Simulation summary

1. monoclinic Po(NS)(NS2)7(AsF6)8 [Cm]: HSE06 computed bandgap 1.6 eV
2. BaTi5O11 [P21/c], interstitial Co: r2SCAN, against HSE06's band edges ionization energy of the deepest defect level, measured from the nearer band edge 1.87 eV
3. Pr3Ni6Si2 [Im-3m]: r2SCAN mean atomic volume 16 Å³ per atom
4. hexagonal Ti5Ge3 [P63/mcm]: PBEsol mean atomic volume 16 Å³ per atom [measured: volume 16.06 Å³/atom (diffraction)]
5. La3Cu28NbO48 [P1]: r2SCAN+U mean atomic volume 10 Å³ per atom
6. AgCuZnGeTe4 [I-4], (112) surface: r2SCAN surface energy per unit area 0.4 J m⁻²
7. orthorhombic NbNiGe [Pnma]: PBEsol shear modulus μ 81 GPa, Young's modulus of elasticity 214 GPa
8. LiAu5Zn2 [Pbam]: r2SCAN density ρ 14.64 g/cm^3, formation energy ΔE_cp relative to the most competing phases 14 meV atom⁻¹, atomization energy per atom 2.99 eV atom⁻¹, DOS at E_F 0.26 per eV per atom
9. FeCu3Al4 [P4/mmm]: r2SCAN, from the Fermi surface average plasma frequency ω_p 4.73 eV
10. triclinic Bi7V8ReO32 [P1]: HSEsol mean atomic volume 13 Å³ per atom
11. rhombohedral DyZnPO [R-3m]: HSE06 (remark: 4f levels left out) computed minimum direct band gap 2.02 eV
12. cubic ThB12 [Fm-3m]: PBEsol shear modulus μ 215 GPa, Young's modulus of elasticity 496 GPa